First-principles data

Calculations on the (111) surface of Ag (Fm-3m) (9.6 Å film) with revPBE yield a workfunction of 4.24 eV. In experiments on it, the work function is 4.46 eV ((111) face). Calculations on the (0001) surface of akimotoite (MgSiO3) (R-3) (13.7 Å film) with HSE06@PBE yield a theoretical bandgap energy of 5.57 eV. When bulk MgSiO3 (enstatite, Pbca) is measured, the band gap is 8.8 eV (300 K, normal-incidence specular reflectance).